Mg4Ir7As6 (No. 229)
functional: r²SCAN
average volume per atom: 15.7 Å^3/atom
experiment: volume 15.53 Å³/atom (diffraction)

rhombohedral perovskite rubidium germanium iodide
functional: HSE06
calculated band gap: 1.00 eV

Cs2MgSiO4 (Cmc21), temperature: 300
functional: Boltzmann equation in PET-MAD, on a structure that the potential relaxed and DFT didn't
MLIP-BTE fraction of phonon thermal conductivity arising from intermode tunneling at 300 K: 14 %
MLIP-BTE ratio of four-phonon to total scattering for heat-conducting modes at T = 300 K: 14 %
phonon mean free path at 50% cumulative lattice thermal conductivity at 300 K (BTE, machine-learning potential): 3.5 nm

YRh2Zn3 (No. 51)
functional: PBEsol
average volume per atom: 16.1 Å^3/atom

gamma-NH4Br (P4/nmm)
functional: the Bethe-Salpeter equation for an X-ray absorption spectrum (on r²SCAN's bands)
BSE absorption cross-section at the first N K-edge peak: 11.596 Mb

CaYTl2 (No. 225)
functional: r²SCAN
ΔHf: -0.48 eV atom⁻¹

NaLiRa2F6 (No. 123)
functional: r²SCAN+rVV10
average volume per atom: 14.2 Å^3/atom

WAlB (tungsten aluminum boride) (No. 63)
functional: linear response in PBEsol
electron-phonon coupling parameter λel-ph: 0.25

RbGa3 (I-4m2)
functional: r²SCAN with independent particles and r²SCAN's gap, where absorption reaches 1 per μm
remark: by direct transitions alone, 0.19 eV above the indirect gap
absorption onset (α = 1 μm⁻¹): 0.63 eV

MnBr2 (manganese bromide) (No. 122)
functional: r²SCAN+U
ΔHf: -1.21 eV atom⁻¹
experiment: MnBr2 (P-3m1): formation enthalpy -91 kcal/mol (298 K)

Ca2Nb2O7 (P21)
functional: r²SCAN, of the electrons alone, at long wavelengths
refractive index n: 2.114
optical birefringence: 0.120
experiment: refractive index 1.97 (single crystal, least principal value)

SbAsTe2I2 (No. 156)
functional: r²SCAN+rVV10
lowest zone-centre optical mode frequency: 19 cm^-1
highest optical phonon frequency for q → 0 including the nonanalytic term: 208 cm^-1
mean polar phonon frequency: 60 cm^-1

Ni3Si7P10 (No. 25)
functional: PBEsol, Reuss's bound at 300 K
PBEsol-calculated K_Reuss at 300 K: 108.9 GPa

Na5MgSnSb (No. 187)
functional: r²SCAN+rVV10
calculated Kane parameter Ep for the transition across the lowest direct bandgap: 5.47 eV
calculated blueshift of the optical absorption onset from the electronic band gap: 0.15 eV

Ba2Mn2Sb2O (No. 194)
functional: r²SCAN+rVV10
maximum on-site magnetic moment: 3.67 μB
Js: 0.00 T
min(E_non-FM) − EFM: -109 meV per magnetic atom

Hf2N2Se (Immm)
functional: r²SCAN+rVV10
average volume per atom: 17.3 Å^3/atom

low-temperature orthorhombic NaCN (Pmmn)
functional: HSE06
calculated direct band gap: 7.09 eV
mass density: 1.67 g/cm3
E_compound − E_competing phases: 186 meV/atom
experiment: NaCN (Fm-3m): density 1.546 g/cm³

MgPt2Te6 (P-3m1)
functional: rev-vdW-DF2
average volume per atom: 25.9 Å^3/atom

PdAsS (No. 198), pair: As S
functional: PET-MAD, in a cluster expansion on structures that the potential relaxed and DFT didn't
chemical ordering energy from a cluster expansion fitted to a machine-learning potential: 66 meV/atom

CsPbI3 (cesium lead triiodide) (No. 63)
functional: r²SCAN, of the electrons alone
optical birefringence: 0.230
refractive index n: 2.176
experiment: CsPbI3 (phase not stated): refractive index 2.46 (at 435 nm)

LiSr3TaO6 (No. 167)
functional: r²SCAN, harmonic
average force constant of the Sr atoms from the r2SCAN meta-GGA: 130 N/m

Cu7Sb (No. 123)
functional: r²SCAN
calculated band gap: 0.00 eV

H20Si17O7F14 (P1)
functional: r²SCAN+rVV10
calculated band gap: 4.02 eV

HgMo3Te2Se4 (No. 187)
functional: r²SCAN
high-frequency dielectric constant: 13.97

LiTi2S4 (No. 12)
functional: anisotropic Eliashberg theory in PBEsol
superconducting critical temperature Tc (anisotropic Migdal–Eliashberg): 0.4 K

Nb2CSe2 (No. 166)
functional: r²SCAN+rVV10
ΔHf: -0.92 eV atom⁻¹

CsSm2CuSe4 (No. 63)
functional: r²SCAN
mass density: 5.92 g/cm3
E_compound − E_competing phases: -18 meV/atom

CsNaTl2Cl6 (No. 146)
functional: r²SCAN+rVV10
magnetic moment per atom: 0.00 μB per atom

ZnGa2Se4 (zinc gallium selenide) (No. 25)
functional: r²SCAN
average electron effective mass: 0.16 m₀

W3O6(BO3)2 (No. 3)
functional: r²SCAN
E_compound − E_competing phases: 37 meV/atom

SrBiI (P21/m)
functional: r²SCAN+rVV10
magnetic moment per atom: 0.00 μB per atom

Tl2TeO3 (thallium tellurite) (No. 5)
functional: r²SCAN
electron effective mass in the lightest direction: 1.11 m₀
electron effective mass in the heaviest direction: 1.72 m₀
electron DOS mass: 4.14 m₀
vertical energy gap from the conduction band edge to the next band up: 0.36 eV
closest approach in energy of the next band to the lowest conduction band in the vicinity of the CBM: 0.08 eV
effective hole mass mh* along the direction of smallest mass: 1.68 m₀